Calculated properties

crystal & symmetry & system & measured & functional & remark & result \\
\hline
B3AlP3As & Pmm2, #25 & - & - & DFT-LDA & - & ΔE_f -0.25 eV per atom \\
Al2Rh3Fe & P4/mmm, #123 & - & - & HISS & - & N(E) within ~0.2 eV of E_F 0.167 states/eV per atom; spin polarization ratio near the Fermi energy 8.57 %; max. atomic spin moment m_s 3.779 μB \\
Sb4S5Te & C2/m, #12 & - & - & PET-OMAD-S (machine-learned potential) & - & compression modulus 22 GPa \\
InAuZr & P63mc, #186 & - & - & DFT (PBEsol) & - & lowest optical phonon frequency at Γ (imaginary shown as negative) 67.54 cm-1 \\
manganese distannide & I4/mcm, #140 & - & formation enthalpy -27.4 kJ/mol (tetragonal, 298 K) & PET-OMat-S (machine-learned potential) & - & ΔE_f -0.04 eV per atom \\
manganese aluminum & P4/mmm, #123 & at a pressure of 5 GPa & - & HISS & doubtful; without LO-TO splitting & highest Γ-point phonon frequency 305 cm-1 \\
Ca2Pd2In & Immm & on the lattice of Ca2Pd2Ag & - & DFT (PBEsol) & - & ρ(300 K) 12.4 uOhm cm \\
In6ScY & P4/mmm, #123 & - & - & MS0 & - & ΔE_f -0.43 eV per atom \\
Ga4AlBN6 & R3 & at 6 GPa & - & PET-OMAD-S (machine-learned potential) & without LO-TO splitting & highest Γ-point phonon frequency 809 cm-1 \\
Ti2AgAl3 & R-3m & - & - & DFT (r2SCAN) & - & lowest optical phonon frequency at Γ (imaginary shown as negative) 102.0 cm-1 \\
NiCoGe4 & R-3m, #166 & - & - & r²SCAN-L & - & theoretical bandgap energy 0.00 eV \\
ZrIn3Y3Te8 & R-3m, #166 & - & - & DFT (PBEsol) & - & C44 28.40 GPa; Hill-averaged Poisson ratio 0.189; longitudinal sound speed in the polycrystalline material 3.130 km s⁻¹; S-wave velocity of the polycrystalline material 1.938 km s⁻¹; θ_D from the mean sound velocity 198.8 K \\
Pb3STeSe & Cmcm, #63 & - & - & DFT (r2SCAN) & - & hole eff. mass (directional harmonic avg.) 0.152 m_e \\
In3NaP2S2 & P-4m2, #115 & - & - & DFT (PBEsol) & without LO-TO splitting & highest Γ-point phonon frequency 334 cm-1 \\
AlIn2BAs4 & Amm2, #38 & - & - & r²SCAN0 & - & atomic volume 22.6 Å³/atom \\
VZrTaN3 & P3, #143 & - & - & PET-OMat-S (machine-learned potential) & - & G_Hill 130.6 GPa; E_VRH 332.1 GPa; C11 404.4 GPa; C12 188.8 GPa; C13 119.7 GPa; C33 522.6 GPa \\
Ti3La4O12 & R-3, #148 & +1.5% (0001) biaxial strain & unstrained Ti3La4O12 (R-3): band gap 3.9 eV (powder, diffuse reflectance) & DD-RSH-CAM & - & theoretical bandgap energy 5.48 eV \\
Pt2NbTaS6Se2 & Cm, #8 & -4.5% (001) biaxial strain & - & GFN1-xTB (tight binding) & - & atomic volume 16.0 Å³/atom \\
Zn2MnI6 & P-31m & - & - & HLE17 & doubtful & hole eff. mass (directional harmonic avg.) 0.990 m_e \\
ScAu2BO4 & I-4, #82 & - & - & DFT (r2SCAN) & - & N(E) within ~0.2 eV of E_F 0.195 states/eV per atom \\
ZrIn2F6 & P-3m1, #164 & - & - & r²SCAN+rVV10 & - & ΔE_f -3.04 eV per atom \\
Cd5MgTe6 & P3m1, #156 & - & - & DFT-LDA & - & theoretical lowest direct bandgap 0.614 eV \\
CoCs2S2F & P-3m1, #164 & uniaxial strain ε = +1.5% along [0001] & - & hybrid DFT (HSE06) & - & theoretical bandgap energy 2.25 eV \\
Pb5SSe3Te & I4mm & -2.25% uniaxial strain along [001], other dimensions held & - & GFN1-xTB (tight binding) & - & lowest optical phonon frequency at Γ (imaginary shown as negative) -72.48 cm-1 \\